Simulation summary

PET-OMat-S (machine-learned potential) predicts that Li2NiBr5 (Cm) (+1.6% biaxial strain in the (010) plane) has a cell volume per atom of 27.0 Å3/atom. PET-OMat-S (machine-learned potential) gives AgAuSn (F-43m) a cell volume per atom of 23.2 Å3/atom. TM predicts that BaBiS3 (Pm-3m) has a cell volume per atom of 27.8 Å3/atom. r²SCAN gives Sc2Hf3Fe (P63/mmc) a cell volume per atom of 20.9 Å3/atom. GGA-PBEsol predicts that Ca2HfO4 (I4/mmm) has a cell volume per atom of 14.0 Å3/atom. LDA predicts that CoPd (Pmma) (+1.5% biaxial strain in the (001) plane) has a cell volume per atom of 12.5 Å3/atom. r²SCAN predicts that Y3ScO6 (R-3) (at 16 GPa) has a cell volume per atom of 13.0 Å3/atom. r²SCAN predicts that PbHgSeTe (P3m1) has a cell volume per atom of 37.2 Å3/atom. mBEEF predicts that CsNa2SbSe4 (I-42m) (+1.6% uniaxial strain along [100]) has a cell volume per atom of 35.1 Å3/atom. PET-OMAD-S (machine-learned potential) gives Sc4BiS3 (I4/mmm) a cell volume per atom of 19.6 Å3/atom. GGA-PBEsol gives CuNiAl12 (R-3) (-1% uniaxial strain along [11-20]) a cell volume per atom of 15.1 Å3/atom. GGA-PBEsol predicts that BN (F-43m) (+1% biaxial strain in the (111) plane) has a cell volume per atom of 6.0 Å3/atom. Measurements on unstrained BN (F-43m) find a volume of 5.91 Å³/atom (diffraction). LDA predicts that HgCd2SSe2 (Cm) has a cell volume per atom of 26.6 Å3/atom. r²SCAN predicts that PdPt2NiGe2 (P3m1) (+3% uniaxial strain along [1-100]) has a cell volume per atom of 15.2 Å3/atom. HSE predicts that Sc2VAsO8 (I-4) (-1% uniaxial strain along [001]) has a cell volume per atom of 10.3 Å3/atom. GAM predicts that Zr5C4 (R-3m) has a cell volume per atom of 14.4 Å3/atom.